Computed values

Q: What does r2SCAN+rVV10 give for monoclinic Hg$_{3}$Te$_{2}$Se in C2?
A: The E$_{form}$ is -0.2 eV/atom.

Task: estimate the DFT (PBEsol) result for BaMoF5 in C2/c.
Answer: E$_{form}$ -2.9 eV/atom

Q: What does HSEsol give for Al2Se3 in P61?
A: The theoretical direct gap E$_{g}$^dir is 2.89 eV, the density is 3.92 g/cm3 and the E$_{hull}$ (compound itself excluded from the hull) is 30 meV/atom.
Experiment gives Al2Se3 (defect wurtzite, P63mc) a band gap of 3.1 eV (300 K) and a density of 3.91 g/cm³.

Task: estimate the HSE06 hybrid DFT result for CaY2HfO6 in Cm.
Answer: E$_{form}$ -3.5 eV/atom

Q: What does r2SCAN meta-GGA give for orthorhombic manganese iron phosphide MnFeP$_{2}$ in Pmc2$_{1}$?
A: The V/N is 12 Å^3/atom.

Task: estimate the r2SCAN meta-GGA result for hexagonal Ba-Rh-Bi compound BaRh$_{3}$Bi$_{2}$ in P6/mmm.
Answer: V/N 23 Å^3/atom

Task: estimate the r2SCAN meta-GGA result for trigonal cadmium zinc manganese sulfide CdZn$_{2}$MnS$_{4}$ in P3m1.
Answer: magnetic moment per atom 0.0 μB per atom

Task: estimate the r2SCAN+rVV10 result for perovskite InCrO$_{3}$.
Answer: E$_{form}$ -2.2 eV/atom

Task: estimate the r2SCAN+rVV10 result for hexagonal Mo$_{3}$Te$_{6}$Br in P-62m.
Answer: density 6.41 g/cm3, E$_{hull}$ (compound itself excluded from the hull) 126 meV/atom, energy of cohesion 3.67 eV/atom and N(E$_{F}$) 0.58 per eV per atom

Task: estimate the r2SCAN+rVV10 result for trigonal RbBi$_{2}$IF$_{6}$ in P-3m1.
Answer: E$_{form}$ -2.5 eV/atom

Q: What does HSE06 hybrid DFT give for rhombohedral calcium zinc molybdenum oxide Ca$_{2}$ZnMoO$_{6}$ in R3?
A: The theoretical energy band gap is 3.9 eV.

Q: What does DFT (PBE) give for NaPt3O4 in Pm-3n?
A: The density is 11.71 g/cm3, the E$_{hull}$ (compound itself excluded from the hull) is -15 meV/atom, the energy of cohesion is 4.51 eV/atom and the N(E$_{F}$) is 0.20 per eV per atom.

Task: estimate the r2SCAN+rVV10 result for orthorhombic Cs$_{2}$SnI$_{2}$Cl$_{2}$ in Fmm2.
Answer: V/N 42 Å^3/atom

Task: estimate the HSE06 hybrid DFT result for cubic cesium sodium iridium fluoride Cs$_{2}$NaIrF$_{6}$ in Fm-3m.
Answer: theoretical direct gap E$_{g}$^dir 4.51 eV

Q: What does r2SCAN meta-GGA give for hexagonal thorium rhodium germanide ThRhGe in P6$_{3}$/mmc?
A: The density is 10.65 g/cm3, the E$_{hull}$ (compound itself excluded from the hull) is 11 meV/atom, the energy of cohesion is 6.05 eV/atom and the N(E$_{F}$) is 0.86 per eV per atom.

Task: estimate the r2SCAN+rVV10 result for RbCuSb2Se3S in Cmcm.
Answer: density 5.32 g/cm3 and energy of cohesion 3.24 eV/atom

Q: What does r2SCAN meta-GGA give for triclinic lithium beryllium hydride LiBeH$_{3}$ in P-1?
A: The density is 0.78 g/cm3, the E$_{hull}$ (compound itself excluded from the hull) is 1 meV/atom and the energy of cohesion is 2.75 eV/atom.

Q: What does r2SCAN+rVV10 give for monoclinic rubidium radium plutonium oxide Rb$_{4}$RaPu$_{3}$O$_{12}$ in Cm?
A: The maximum atomic magnetic moment μ$_{max}$ is 1.87 μB, the magnetization is 0.00 T and the min(E$_{non}$-FM) − E$_{FM}$ is -7 meV per magnetic atom.

Task: estimate the r2SCAN meta-GGA result for cubic Y-Sc-Al compound YScAl$_{4}$ in F-43m.
Answer: V/N 19 Å^3/atom

Task: estimate the r2SCAN meta-GGA result for orthorhombic Ba$_{5}$SrO$_{2}$(CO$_{4}$)$_{2}$ in Pmc2$_{1}$.
Answer: theoretical direct gap E$_{g}$^dir 4.34 eV

Task: estimate the HSE06+D3 result for Hg3(AsO4)I in R3.
Answer: magnetic moment per atom 0.0 μB per atom

Task: estimate the r2SCAN+rVV10 result for FeCl2 in P-6m2.
Answer: V/N 21 Å^3/atom
Experiment gives FeCl2 (R-3m) a volume of 21.91 Å³/atom (diffraction).

Task: estimate the DFT (PBE) result for orthorhombic potassium platinum phosphide K$_{2}$PtP$_{2}$ in Cmcm.
Answer: V/N 26 Å^3/atom

Task: estimate the r2SCAN meta-GGA result for Tc3Al in P4/mmm.
Answer: V/N 14 Å^3/atom

Task: estimate the r2SCAN+rVV10 result for orthorhombic strontium copper scandium sulfide SrCuScS$_{3}$ in Cmcm.
Answer: density 4.09 g/cm3, E$_{hull}$ (compound itself excluded from the hull) -52 meV/atom and energy of cohesion 5.14 eV/atom

Task: estimate the r2SCAN+U result for tetragonal cobalt oxide Co$_{3}$O$_{4}$ in I-4.
Answer: maximum atomic magnetic moment μ$_{max}$ 2.75 μB, magnetization 0.38 T and min(E$_{non}$-FM) − E$_{FM}$ -177 meV per magnetic atom
When Co3O4 (spinel) is measured, the ordered moment is 3.26 μB (for Co, 4.2 K, tetrahedral Co2+ site).

Q: What does r2SCAN meta-GGA give for rhombohedral indium protactinium fluoride InPaF$_{6}$ in R-3?
A: The E$_{form}$ is -3.5 eV/atom.

Task: estimate the PBEsol+U+V (U and V by linear response) result for cubic spinel CdCr$_{2}$O$_{4}$ (element: Cr).
Answer: E$_{g}$ (PBEsol+U+V) 2.93 eV

Task: estimate the r2SCAN meta-GGA result for Ta3VMo2Os2 in R3m.
Answer: density 15.44 g/cm3, E$_{hull}$ (compound itself excluded from the hull) 34 meV/atom, energy of cohesion 7.40 eV/atom and N(E$_{F}$) 0.27 per eV per atom

Task: estimate the r2SCAN+rVV10 result for hexagonal lithium lanthanum iodide LiLaI$_{2}$ in P6$_{3}$/mmc.
Answer: E$_{form}$ -1.3 eV/atom

Q: What does DFT (PBE) give for CsCl-type CoBe?
A: The bulk modulus B$_{0}$ is 200 GPa.

Task: estimate the r2SCAN+rVV10 result for tetragonal UO$_{2}$Cl$_{2}$ in I4/mmm.
Answer: magnetic moment per atom 0.0 μB per atom